DFT results

r²SCAN gives Sc₃BO₆ (Cmc2₁, No. 36) a B_0 of 175 GPa.
r²SCAN predicts that LiSmTe2 (R-3m) (remark: 4f moments left out) has a net magnetization of 0.00 Bohr magnetons per atom.
HSE06 gives Lu2O2(CN2) (P-3m1) a net magnetization of 0.00 Bohr magnetons per atom.
r²SCAN+U predicts that cubic ZrV₂O₇ (Pa3̄, No. 205) has a B_0 of 76 GPa. In experiments on it, the bulk modulus is 17 GPa (high-pressure synchrotron X-ray powder diffraction).
HSE06 predicts that GaAlAsP (R3m, No. 160) (temperature: 300) has a phonon thermal conductivity in the direction of highest conductivity at 300 K from HSE06 Boltzmann transport calculations of 53.05 W/(m K), a mean lattice contribution to the thermal conductivity at 300 K with all elements monoisotopic (Boltzmann equation, HSE06) of 52.38 W/(m K), a relative contribution of four-phonon processes to the scattering of heat-carrying modes at 300 K, from the Boltzmann transport equation with HSE06 of 8.2 %, a phonon MFP at 50% of cumulative κ_L at 300 K from the HSE06 Boltzmann transport equation of 290.2 nm, an a-axis lattice thermal conductivity at 300 K (BTE, HSE06) of 53.05 W/(m K) and a HSE06 phonon thermal conductivity in the b direction at 300 K from Boltzmann transport theory of 53.05 W/(m K).
r²SCAN+rVV10 predicts that ScInTe3 (Cmc21) has a net magnetization of 0.00 Bohr magnetons per atom.
Ziman's formula (on r²SCAN's electron-phonon coupling, with PBEsol's spin-orbit correction) gives Ag2CuSbTe4 (I-42m) a d ln ρ_e-ph/dT at T = 300 K (r2SCAN, SOC-corrected where applicable) of 0.341 % per K.
r²SCAN predicts that Ba₂Ta₁₅O₃₂ (R3̄, No. 148) has a mean interband contribution to Im ε between 800 and 2500 nm of 1.6, a spectrally averaged (700–1350 nm) volume-normalised absorption of a small nanosphere in water of 1.62 μm² per μm³ and a spectrally averaged (400–700 nm) volume-normalised absorption of a small nanosphere in water of 9.3 μm² per μm³.